{"formula": "3R-indium zinc sulfide", "case": "neutral vacancy on the sulfur sublattice (next to 3 In and 1 Zn), 28-atom cell, μi = μi(pure element)", "xc": "r2SCAN+D3(BJ)", "formation energy E_f [eV]": 2.27}
{"formula": "anti-CdI2-type ditantalum carbide", "case": "substitutional tungsten impurity at the tantalum site, 1/18 substitution", "xc": "PBEsol", "average DOS within approximately ±0.4 eV of the Fermi level [states/eV per atom]": 0.290}
{"formula": "3C-SiC", "sg": "F-43m", "case": "(110) surface, 7.7 Å film, hydrogen-capped", "expt.": "bulk SiC (3C, F-43m): band gap 2.4 eV (300 K)", "xc": "PBE0@PBE", "theoretical VBM–CBM gap [eV]": 3.68}
{"formula": "TaSnSe4", "sg": "P-3m1", "case": "neutral antisite selenium on the tin sublattice, calculated in a cell of 24 atoms", "xc": "optB88-vdW", "average DOS within approximately ±0.4 eV of the Fermi level [states/eV per atom]": 0.321}
{"formula": "Ge7Si3", "sg": "Cm", "case": "As substituting for Si (site 2 of 3), 1 in 9", "xc": "PBE", "substitution energy E_sub [eV]": 0.43}
{"formula": "AlGaP2Se8", "sg": "C2", "case": "substitutional chlorine impurity at the selenium site (site 3 of 4), 6.25% Cl doping", "xc": "PBEsol", "length of lattice vector a [Å]": 9.039, "lattice constant b [Å]": 8.352, "c lattice constant [Å]": 8.040, "doped-site bond distance d_avg, averaged over the 2 nearest neighbours [Å]": 2.549, "volume change per atom [%]": 1.712}
{"formula": "NbNiSi", "sg": "F-43m", "case": "(110) surface plane, 9.9 Å thick film", "xc": "optB88-vdW", "vacuum work function [eV]": 4.43}
{"formula": "GeSb2Se2Te2", "sg": "R-3m", "case": "(10-11) surface plane, 10.6 Å thick film", "xc": "r2SCAN", "theoretical VBM–CBM gap [eV]": 0.21}
{"formula": "CdTeMoO6", "sg": "P-421m", "case": "sheet, 2 layers", "xc": "WC", "electron affinity (EA) [eV]": 5.09}
{"formula": "ReCoSi2", "sg": "P21", "case": "(001) surface, 4.7 Å film", "xc": "LDA", "remark": "doubtful: it includes the strain energy of another functional's geometry", "γ_surf [J/m^2]": 3.06}
{"formula": "K3B2Nb3O12", "sg": "P-62m", "expt.": "volume 13.29 Å³/atom (diffraction)", "xc": "MACE-MPA-0 (machine-learned potential)", "mean atomic volume [Å³/atom]": 13.7}
{"formula": "Al2GaP2As", "sg": "P3m1", "case": "(11-20) surface, 7.9 Å film", "xc": "PBEsol", "theoretical VBM–CBM gap [eV]": 1.20}
{"formula": "MgAl2", "case": "thin (11-20)-oriented layer, thickness ≈ 7 Å, indexed as {110} in the underlying cubic cell, Sn substituted for the outermost Al", "xc": "PW91", "remark": "doubtful", "average DOS within approximately ±0.2 eV of the Fermi level [states/eV per atom]": 0.531}
{"formula": "HfSiC2", "sg": "P3m1", "xc": "r2SCAN", "theoretical maximum bandgap in the neighbourhood of the Fermi energy [eV]": 1.195, "theoretical energy gap between occupied and unoccupied states [eV]": 1.195}
{"formula": "Ga2SeS", "case": "sheet", "xc": "HSE03", "remark": "doubtful: it includes the strain energy of another functional's geometry", "mixing enthalpy ΔH_mix with respect to GaSe and GaS in the same 2D structure [meV/atom]": 4.525}
{"formula": "magnesia (MgO)", "case": "thin (001)-oriented layer, ~10 Å thick, outermost Mg replaced by Ni", "xc": "PBEsol", "average distance from each atom to its closest neighbor [Å]": 2.069, "thickness t measured between outermost atomic centres [Å]": 8.409, "substituent–host NN distance in the slab [Å]": 2.057}
{"formula": "V2MnCoSb2", "sg": "R3m", "case": "(11-20) surface, 8.3 Å film", "xc": "LDA", "remark": "doubtful", "ionization potential (IP) [eV]": 4.30}
{"formula": "InGaAsSb", "sg": "R3m", "case": "(11-20) surface plane, 6.6 Å thick film", "xc": "PBE", "average distance from each atom to its closest neighbor [Å]": 2.579, "slab thickness between the outermost nuclei [Å]": 4.926, "minimum interatomic distance [Å]": 2.452}
{"formula": "Ta2NbVSe16", "sg": "I422", "xc": "AM05", "magnetic moment [μ_B/atom]": 0.03}
{"formula": "NiTi2", "sg": "Fm-3m", "xc": "PBEsol", "remark": "doubtful", "mean magnitude of the group velocity on the Fermi surface [10⁵ m/s]": 2.037}
{"formula": "Ga3AlN3P", "sg": "Cm", "case": "(010) surface, 6.7 Å film", "xc": "PBEsol", "ionization potential (IP) [eV]": 5.40}
{"formula": "orthorhombic germanium(II) sulfide", "sg": "Pnma", "case": "two-dimensional structure, number of layers: 1", "xc": "rVV10", "hole effective mass mh* harmonically averaged over directions [mₑ]": 0.384}
{"formula": "B1 barium monoselenide", "case": "(110) surface plane, 13.9 Å thick film", "expt.": "BaSe (cubic, Fm-3m): ionisation energy 4.7 eV (298 K, photoelectric threshold)", "xc": "r2SCAN", "ionization potential (IP) [eV]": 4.03}
{"formula": "HfZrC2", "sg": "R-3m", "xc": "PBE", "average DOS within approximately ±0.4 eV of the Fermi level [states/eV per atom]": 0.153}